Calculated properties

Calculations on Sc2HfSi3O11 (space group Pn-3) with DFT (r2SCAN) yield a bulk modulus K of 227 GPa.
With DFT (r2SCAN), we obtain for tantalum nitride (Ta4N) (space group P-421m, no. 113) a ρ of 15.75 g cm⁻³, a formation energy ΔEcp relative to the most competing phases of 23 meV atom⁻¹, an atomization energy per atom of 7.93 eV atom⁻¹ and an electronic DOS g(EF) of 0.35 per eV per atom.
Calculations on NaFe4Sb12 skutterudite (double counting: fixed, bands: r2scan, kelvin: 600) with r2SCAN+DMFT at 600 K with a fixed double counting, paramagnetic yield a paramagnetic DMFT band gap of 0.0 eV, a maximum persistent local moment μ_loc (one Cartesian component, paramagnetic DMFT) of 0.78 Bohr magnetons and a largest equal-time local moment along one axis in DMFT of 1.76 Bohr magnetons. As measured, NaFe4Sb12 (Im-3) has a band gap of 0 eV (a metal, no gap).
Calculations on palladium gallium oxide (PdGa2O3) (space group R3m, no. 160) with DFT (r2SCAN) yield a formation energy per atom of -1.41 eV atom⁻¹.
Calculations on strontium hafnium titanium oxide (Sr4HfTiO8) (space group P4/mbm, no. 127) with DFT (r2SCAN) yield a bulk modulus K of 130 GPa.
With r2SCAN+rVV10, we obtain for titanium iridium oxide (TiIr2O7) (space group P21/c, no. 14) an atomic volume of 10.7 Å³ per atom.
Calculations on C6N4Se2Cl2 (space group P42/m, no. 84) with hybrid DFT (HSE06) yield a calculated band-gap energy of 0.96 eV.
Calculations on aluminum molybdenum selenide (Al2MoSe4) (space group P-1, no. 2) with r2SCAN+rVV10 yield an atomic volume of 23.1 Å³ per atom.
With r2SCAN+U, we obtain for KCuCl3 (space group Cmcm) a shear modulus of 9 GPa and an E-modulus of 25 GPa.
With DFT (r2SCAN), we obtain for intermetallic MgIn2Ga (space group Cmce, no. 64) a formation energy per atom of -0.07 eV atom⁻¹.
With DFT (PBEsol), we obtain for Sc5Nb3Fe6Be9Al (space group R3m, no. 160) a shear modulus of 66 GPa and an E-modulus of 171 GPa.
Calculations on KBa5Hf4OsTcO18 (space group P2/m, no. 10) with DFT (r2SCAN) yield a largest atom-resolved magnetic moment of 1.67 Bohr magnetons, a volume magnetization μ0M of 0.00 T and a ferromagnetic stabilization energy relative to the lowest competing magnetic order of -48 meV per magnetic atom.